[revM06] ordered Cd0.25Mg0.75Te [#160]: theoretical min. direct gap = 3.911 eV [experiment: Cd0.25Mg0.75Te (alloy, F-43m): band gap 2.8 eV (film)]
[PBEsol] wurtzite magnesium telluride, (0001) in-plane biaxial strain of +0.75%: theoretical min. direct gap = 2.298 eV [experiment: unstrained MgTe (β, wurtzite, P63mc): band gap 3.49 eV (direct)]